Q: What does hybrid DFT (HSE06) give for AcZnAsO (R-3m)?
A: The lattice thermal conductivity (LTC) along the highest-LTC direction, HSE06-BTE, 300 K is 7.72 W/mK.

Q: What does hybrid DFT (HSE06) give for SnGeSi4 (P2/m)?
A: The lattice thermal conductivity (LTC) along the highest-LTC direction, HSE06-BTE, 300 K is 28.60 W/mK.

Task: estimate the hybrid DFT (HSE06) result for hafnon (HfSiO4) (temperature: 300, grain: 20).
Answer: lattice thermal conductivity (LTC) along the highest-LTC direction, HSE06-BTE, 300 K 22.24 W/mK, mean lattice contribution to the thermal conductivity at 300 K with all elements monoisotopic (Boltzmann equation, HSE06) 20.08 W/mK, τ_4ph⁻¹/τ_tot⁻¹ for heat-carrying phonons at T = 300 K (HSE06, Boltzmann equation) 3.4 %, Λ_50 at 300 K (phonon BTE, HSE06) 82.0 nm, κ_L along a at 300 K (HSE06, BTE) 18.81 W/mK and bb component of the lattice thermal conductivity tensor at 300 K (BTE with HSE06 force constants) 18.81 W/mK
As measured, it has a thermal conductivity of 11 W/(m K) (polycrystal, 295 K).

Task: estimate the hybrid DFT (HSE06) result for wurtzite AlN (P63mc) (temperature: 300).
Answer: lattice thermal conductivity (LTC) along the highest-LTC direction, HSE06-BTE, 300 K 343.89 W/mK, mean lattice contribution to the thermal conductivity at 300 K with all elements monoisotopic (Boltzmann equation, HSE06) 333.65 W/mK, τ_4ph⁻¹/τ_tot⁻¹ for heat-carrying phonons at T = 300 K (HSE06, Boltzmann equation) 2.1 %, Λ_50 at 300 K (phonon BTE, HSE06) 259.7 nm, κ_L along a at 300 K (HSE06, BTE) 343.89 W/mK and bb component of the lattice thermal conductivity tensor at 300 K (BTE with HSE06 force constants) 343.89 W/mK
Measurements on it find a thermal conductivity of 260 W/(m K) (substrate ceramic).